| Formula | Space group | Theory | Remark | E_f [eV atom⁻¹] | observed |
|---|---|---|---|---|---|
| MgBa3O4 | Cmmm, #65 | SOGGA | - | -2.4 | - |
| Ga2InBaGe | Imm2, #44 | SevenNet-l3i5 (machine-learned potential) | - | -0.4 | - |
| CaHgC4N4S4 | I-4, #82 | r2SCAN | - | -0.2 | - |
| GaAgSc | P-6m2, #187 | HSE06 | - | -0.5 | - |
| CdBeGe2As4 | I-4, #82 | PBEsol | - | -0.1 | - |
| MgBa2Sb2 | Cmc21, #36 | r²SCAN+D3(BJ) | - | -1.2 | - |
| BiTeCl | P63mc | PET-OMAD-S+D3(BJ) (machine-learned potential) | - | -0.6 | formation enthalpy -165.2 kJ/mol (298 K, from decomposition vapour pressure data) |
| Y2SH4 | R-3m | PBEsol | - | -1.1 | - |
| Al5Si | P-62m | PBEsol | - | 0.1 | - |
| Rb2PtSe2 | Immm | r2SCAN | - | -1.1 | - |
| PtSnZrSe6 | Cm, #8 | rVV10 | - | -0.6 | - |
| SnMoS2Se2 | Pm, #6 | rev-vdW-DF2 | - | -0.4 | - |
| SnInCa2 | P4/mmm, #123 | PET-OMat-S (machine-learned potential) | - | -0.6 | - |
| CuLiSe | P-6m2, #187 | r2SCAN | - | -0.7 | - |
| Zn2AgHf | Fm-3m, #225 | LDA | - | -0.2 | - |
| GaCuTi4C2 | P-6m2, #187 | HSE06 | doubtful: it includes the strain energy of another functional's geometry | -0.7 | - |